First-principles data

orthorhombic ReTa (No. 65), Sc_Ta center, 1 in every 16 substituted by DFT (r2SCAN) -> density of states within about 0.4 eV of the Fermi level 0.459 states/eV per atom
Cu3Au-type Pt₃Ti, (111)-oriented surface, 11.3 Å thick film by DFT (PBE) -> work function 5.21 eV [expt.: work function 5.02 eV (single crystal, (111) face, ultraviolet photoelectron spectroscopy)]
3R-WS2 (R3m), sheet, 2 layers by DFT (r2SCAN) (remark: doubtful) -> electron affinity 3.96 eV
β-Sn3N4 (P63/m) by DFT (PBEsol) -> lowest optical phonon at the zone centre (negative if imaginary) 13.90 cm⁻¹
PtPdGeSi (Pmn21) by WC -> formation energy -0.55 eV per atom
Ni2MnSi (Fm-3m), neutral Si-on-Ni antisite, 32-atom cell, from the pure elements by SCAN (remark: doubtful: it includes the strain energy of another functional's geometry) -> formation energy 1.91 eV
Se2SiO6 (P21/c), (010) surface, 6.5 Å film by DFT (LDA) -> ionization potential 7.30 eV
ZrSiC2 (P63mc), (11-20) surface, 8.2 Å film by PBE0@PBE (remark: doubtful: the cells may differ in a second way, such as a distortion that only some of them made, so their differences needn't come from the stated change) -> calculated band gap 2.33 eV
monoclinic Ge₂SnTe₃ (No. 8), (010)-oriented surface, 4.3 Å thick film by DFT (LDA) -> ionization potential 4.86 eV
monoclinic AlIn₃N₄ (No. 6) by GFN1-xTB (tight binding) -> bulk modulus 80 GPa
monoclinic Sb₄SeTe₅ (No. 12), (010)-oriented surface, 4.2 Å thick film by DFT (PBE) -> calculated smallest direct gap 1.170 eV
trigonal MoN₃TaW (No. 156), V_W⁰ center, 24-atom simulation cell by DFT (PBE) -> density of states within about 0.4 eV of the Fermi level 0.272 states/eV per atom